Computed values

compound; space group; measured; theory; result
RbIn(CO3)2; R-3; -; r2SCAN meta-GGA; atomic volume 14.1 Å³ per atom
Zr-Ti-Co compound ZrTi2Co; P4/mmm; -; r2SCAN meta-GGA; "small-sphere absorption in water over the 400–700 nm range 12 μm²/μm³; small-sphere absorption in water over the 700–1350 nm range 4.5 μm²/μm³"
iron hafnium telluride (FeHf5Te3); Pnma; -; r2SCAN meta-GGA; "avg. Bader charge (Fe) -2.07 e; avg. Bader charge (Hf) 1.09 e; avg. Bader charge (Te) -1.12 e"
Cu2Ge(PO4)2(OH)2·4H2O; P21/c; volume 9.24 Å³/atom (291 K, diffraction); r2SCAN meta-GGA; atomic volume 9.2 Å³ per atom
lutetium rhodium germanide (LuRhGe); Pnma; -; r2SCAN meta-GGA; "unscreened Drude plasma frequency ħω_p 3.01 eV; minimum unscreened plasma energy over polarizations 2.46 eV; lowest volume plasmon energy E_p 16.57 eV; solar absorptivity of the opaque material 50 %; daylight transmission at 10 nm thickness 29 %; hyperbolic window width 0.00 eV"
F1 S1 Sr1; C2/m; -; r2SCAN meta-GGA; effective mass of electrons 3.70 mₑ
ZrRuRhSn; F-43m; -; r2SCAN meta-GGA; atomic volume 16.9 Å³ per atom
RuAsSe; P21/c; -; r2SCAN meta-GGA; non-SOC r2SCAN band gap 0.72 eV